DFT results

With GGA-PBEsol, we obtain for LiRh in P-6m2 a density of states within about 0.2 eV of the Fermi level of 0.834 states/eV per atom, a Drude plasma energy (mean over directions) of 7.183 eV, a Drude plasma energy (in the basal plane) of 8.786 eV, a resistivity times mean free path, ρλ (mean over directions) of 7.278 10⁻¹⁶ Ω m² and a resistivity times mean free path, ρλ (in the basal plane) of 4.867 10⁻¹⁶ Ω m².

With HSE06+BSE, we obtain for ZrKF5 in No. 71 (biaxial ε_∥ = -0.5%, (001) plane) a binding energy of the lowest direct exciton of 3.630 eV, an energy of the lowest bright exciton of 6.821 eV and a refractive index at 589 nm with excitons of 1.452.

Calculations on β-lutetium pyrosilicate with r2SCAN+D3(BJ)-ATM yield a formation energy of -3.52 eV per atom.

With HISS, we obtain for zinc aluminum selenide in No. 121 ((110)-plane biaxial strain: +2%, cell clamped out of plane) a calculated band gap of 3.33 eV. Measurements on unstrained ZnAl2Se4 (I-4) find a band gap of 3.52 eV (13 K, optical energy gap).